Computed values

compound & symmetry & system & theory & remark & result & lab value \\
\hline
zirconium monosulfide & P4/nmm, no. 129 & under biaxial strain of +2% in the (100) plane & DFT (PBE) & - & cell volume per atom 18.3 Å³/atom & unstrained ZrS (P4/nmm): volume 19.88 Å³/atom (diffraction) \\
Ga$_2$AlSb$_3$ & I$\bar{4}$m2, no. 119 & - & GW (G₀W₀@PBE) & - & calculated electronic band gap 1.06 eV & - \\
BaCaHf$_2$O$_6$ & P4mm, no. 99 & ordering with P4mm symmetry, 67% of pairs unlike & DFT-LDA & - & ΔH$_f$ -3.63 eV per atom & - \\
CaVAsO$_6$ & Cm, no. 8 & under biaxial strain of +0.5% in the (001) plane & PET-OMAD-S (machine-learned potential) & - & cell volume per atom 14.7 Å³/atom & - \\
Mg2ZrTiS6 & R3 & - & PET-OMAD-S (machine-learned potential) & - & lowest Γ-point phonon frequency excluding acoustic modes (imaginary reported as negative) 92.62 cm-1 & - \\
HfSiO4 & Cmmm & - & revTPSS & doubtful: it includes the strain energy of another functional's geometry & ΔH$_f$ -2.96 eV per atom & HfSiO4 (I41/amd): formation enthalpy -2050 kJ/mol (powder, 298 K, drop solution calorimetry) \\
AgCu2Sn & Amm2 & - & SevenNet-0 (machine-learned potential) & - & lowest Γ-point phonon frequency excluding acoustic modes (imaginary reported as negative) 33.56 cm-1 & - \\
TaNbC$_2$ & P$\bar{6}$, no. 174 & - & RPBE & - & cell volume per atom 12.4 Å³/atom & - \\